Simulation summary

Calculations on α-quartz silica with HSE06 yield a cell parameter a of 4.990 Å, a c of 5.475 Å, a density of 2.535 g/cc, an average distance from each atom to its closest neighbor of 1.610 Å, a distance from silicon to the closest atom in its first coordination shell of 1.610 Å and a longest Si bond length in the first coordination shell of 1.613 Å. As measured, it has a = 4.91, c = 5.41 Å (α-quartz) and a density of 2.65 g/cm³ (β-quartz (low-temperature, trigonal), 298 K).

With PBEsol, we obtain for hexagonal Gd3 O1 in P6322, #182 a density of 8.797 g/cc, an average distance from each atom to its closest neighbor of 2.441 Å, a cell parameter a of 6.134 Å, a c of 5.652 Å and a mean distance d_avg of the 2 nearest atoms from the Gd site of 2.441 Å.

Calculations on CsInCdCl6 in P312 (on the lattice of CsGaCdCl6) with HSE06 yield a calculated lowest direct bandgap of 5.201 eV.

With PBEsol, we obtain for orthorhombic Ir5 Mn2 Rh5 in Pmmm, #47 ([010]–[100] shear strain: +4.5%) a magnetic moment per atom of 0.31 μB/atom.

With MACE-MPA-0 (machine-learned potential), we obtain for hexagonal Al1 Fe1 Pt1 in P63/mmc, #194 a lowest optical-branch frequency at the BZ center (negative for an imaginary mode) of -62.43 cm^-1.

With PBEsol, we obtain for TiAgPtAl in I-4m2 an electronic density of states near the Fermi level (within about 0.2 eV) of 0.438 states/eV per atom, a Fermi-surface average of vF of 2.809 10⁵ m/s, a Hill shear modulus of 33.30 GPa, a polycrystalline Young's modulus (Hill) of 93.78 GPa and a νH of 0.408.

With optB86b-vdW, we obtain for Pd4Ag2ZnGa in P4/mmm an E_f of -0.41 eV atom⁻¹.

With r2SCAN, we obtain for GdFeO3-type lanthanum titanium trioxide (uniaxial [001] strain of +1.6%, laterally clamped) a calculated E_gap of 0.00 eV. In experiments on unstrained LaTiO3 (Pnma), the band gap is 0.1 eV (300 K, optical conductivity).

Calculations on rhombohedral lead metastannate (PbSnO3) in R-3, #148 with r²SCAN+rVV10 yield an optical transition energy (median) of 6.644 eV and a ΔE relative to Fd-3m of -134.0 meV/atom.

With rigid-ion Morse (force field), we obtain for rhombohedral strontium zinc oxide (SrZnO2) in R-3m, #166 (+2% equibiaxial strain in (10-10), other strain components zero) (remark: doubtful: it relaxed to a cell whose proportions differ from the given one's by over 8%) a strain-induced change in total energy of 7.548 meV/atom and an average of the two in-plane principal stresses (tension taken as positive) of 2.936 GPa.

Calculations on monoclinic ordered SnS0.5Se0.125Te0.375 in C2/m, #12 (-1% [001] uniaxial strain) with GAM yield a volume per atom of 31.3 A^3/atom.

With PBEsol+DMFT, we obtain for tetragonal B2 Co2 La1 N3 Y2 in I4/mmm, #139 a largest lasting magnetic moment of any d shell in the paramagnetic regime of 0.067 μ_B, a largest equal-time local magnetic moment of any d shell of 1.311 μ_B and a quasiparticle mass enhancement of 1.116.